With HSEsol, we obtain for Au4CuGa2 [Pbam, orthorhombic] a N(E) within ~0.4 eV of E_F of 0.253 states/eV per atom.
With PBEsol+D3, we obtain for Ba2SrAlO [P4/mmm, tetragonal] (remark: doubtful: the cell and its end members may not have kept one structure) an excess enthalpy over a mechanical mixture of Pm-3m Ba3AlO and Pm-3m Sr3AlO of 0.644 meV per atom.
Calculations on Cu8Sn [I4/mmm] with r²SCAN+SOC yield a N(E) within ~0.4 eV of E_F of 0.298 states/eV per atom.
Calculations on a Pb-on-Zr substitution in K2NiF4-type Ba2ZrO4 (1 out of 5) with DFT (PBEsol) yield a theoretical largest energy gap near the Fermi level of 3.031 eV and a theoretical HOMO-LUMO gap of 3.031 eV.
With DFT (r2SCAN), we obtain for the (11-20) surface of Sc2NS [P63/mmc] (5.0 Å film) a workfunction of 2.6 eV.
With HISS, we obtain for MgZn5S5Se [Pm, monoclinic] a theoretical largest energy gap near the Fermi level of 3.517 eV and a theoretical HOMO-LUMO gap of 3.517 eV.
With SevenNet-0 (machine-learned potential), we obtain for MnCo3Ga2 [Cmmm] an enthalpy of formation of -0.2 eV per atom.
Calculations on Mn2Ga2Sn [P-3m1, trigonal] with DFT (r2SCAN) yield a theoretical bandgap energy of 0.0 eV.
Calculations on FeBi2F8 [C2/m, monoclinic] with PBEsol+SOC yield a magnetization M of 0.4 μ_B/atom.
Calculations on a Sc-on-Ca substitution (next to 4 Ag and 4 Zn) in Ca3Ag2Zn [P4/mmm, tetragonal] (1 out of 12) with r²SCAN+D3(BJ)-ATM yield a ΔE_sub of -0.1 eV.
With r²SCAN+D3(BJ)-ATM, we obtain for PdSe6Br2 [P-1, triclinic] a theoretical largest energy gap near the Fermi level of 0.996 eV and a theoretical HOMO-LUMO gap of 0.996 eV.
Calculations on an Au-on-Pd substitution (site 2 of 5) in CaPd12Sn3 [P4/mmm, tetragonal] (8.33% Au doping) with r²SCAN+SOC yield a N(E) within ~0.4 eV of E_F of 0.331 states/eV per atom.
Calculations on a neutral Ba vacancy in Ba2Pd6SnP [R-3m, rhombohedral] (30-atom supercell) with DFT (r2SCAN) (remark: doubtful: the average over energy may be far from the value at the Fermi level itself, and can even change the other way) yield a N(E) within ~0.4 eV of E_F of 0.357 states/eV per atom.
Calculations on Ru substituting for Rh in CeRhIn5 [P4/mmm] (1 in 4) with DFT (PBEsol) yield a unit cell dimension a of 4.629 Å, a c-axis lattice parameter of 7.436 Å, a mean dopant–neighbour distance over the 8 closest atoms of 2.734 Å and a relative change in mean atomic volume of 0.040 %.
With HSE12s, we obtain for the (110) face of PdAg2GaF6 [P-1, triclinic] (slab thickness = 9.7 Å) a theoretical bandgap energy of 0.0 eV.
Calculations on a neutral Y vacancy (12-fold site) in Y4RuIr [C2/c] (24-atom cell) with BEEF-vdW yield a N(E) within ~0.4 eV of E_F of 0.762 states/eV per atom.
Calculations on a neutral Ge antisite on the W site in TaWGe2Si2 [P4/mmm, tetragonal] (24-atom supercell) with DFT (PBEsol) yield a N(E) within ~0.4 eV of E_F of 0.324 states/eV per atom.
Calculations on TiV3In2 [Amm2, orthorhombic] with rSCAN (remark: doubtful: it includes the strain energy of another functional's geometry) yield an enthalpy of formation of 0.0 eV per atom.
Calculations on TaNb3AsP3 [Cm, monoclinic] with hybrid DFT (HSE06) yield a N(E) within ~0.4 eV of E_F of 0.144 states/eV per atom.
With r²SCAN-L, we obtain for an Ag-on-Pd substitution (14-fold site) in Mg2Pd5P2 [P4/mmm, tetragonal] (1 out of 20) a N(E) within ~0.4 eV of E_F of 0.235 states/eV per atom.
Calculations on Hf4C2AsTe [P-6m2, hexagonal] with SevenNet-l3i5 (machine-learned potential) yield an enthalpy of formation of -0.9 eV per atom.
With GAM, we obtain for hexagonal gallium(III) sulfide [P61, hexagonal] (remark: doubtful: it includes the strain energy of another functional's geometry) an enthalpy of formation of -0.6 eV per atom. Experimentally, Ga2S3 (Cc) has a formation enthalpy of -516 kJ/mol (298 K, thermochemical tables).
Calculations on Hf3TiMo2C4N2 [C2, monoclinic] with MACE-MPA-0 (machine-learned potential) yield a Debye temperature derived from elastic moduli of 565.4 K.
Calculations on a neutral Ga antisite on the Al site in La5Ga4Al [P4/mmm, tetragonal] (40-atom supercell) with hybrid DFT (HSE06) yield a N(E) within ~0.4 eV of E_F of 0.374 states/eV per atom.
With hybrid DFT (HSE06), we obtain for the (11-20) face of Y2CS [P63/mmc, hexagonal] (slab thickness = 9.2 Å) a theoretical min. direct gap of 0.773 eV.
Calculations on the (100) face of IrCo4Al5 [Cmmm, orthorhombic] (slab thickness = 8.1 Å) with HISS yield a N(E) within ~0.2 eV of E_F of 0.206 states/eV per atom.
Calculations on the (110) face of MgHfZrZn [P4mm, tetragonal] (slab thickness = 10.9 Å) with DFT (r2SCAN) yield a mean NN distance of 2.871 Å, a vertical distance between the film's topmost and bottommost nuclei of 8.911 Å and a minimum distance between any two atoms of 2.767 Å.
With SOGGA, we obtain for the (100) face of NbRu3 [I4/mmm, tetragonal] (slab thickness = 3.8 Å) (remark: doubtful: it includes the strain energy of another functional's geometry) a surface energy of 3.1 J/m2.
Calculations on the (010) surface of NiCo2Se4 [C2/m] (3.5 Å film) with DFT (LDA) yield a workfunction of 4.9 eV.
With hybrid DFT (HSE06), we obtain for a Ge-on-Si substitution in Ni6BSi2 [P31m, trigonal] (1 out of 6) a N(E) within ~0.4 eV of E_F of 0.290 states/eV per atom.
With DFT (PBEsol), we obtain for a neutral P vacancy (next to 2 Ga and 2 In) in InGa3P2As2 [Pmm2] (32-atom cell) (remark: doubtful) a maximum atom-resolved spin moment of 0.059 Bohr magnetons.
Calculations on the (001) face of Au2Pd3Sn2 [C2/m, monoclinic] (slab thickness = 19.6 Å) with DFT (PBEsol) yield a workfunction of 4.6 eV.